Computed values

| Compound | Symmetry | Case | Functional | Result | expt. |
|---|---|---|---|---|---|
| D022 VPt3 | I4/mmm | +3% biaxial strain in the (100) plane | MEAM (force field) | atomic volume 14.9 Å^3/atom | unstrained VPt3 (I4/mmm): volume = 14.58 Å³/atom (diffraction) |
| orthorhombic SnTi₃ | - | - | r2SCAN meta-GGA | N(E) within ~0.2 eV of EF 0.881 states/eV per atom | - |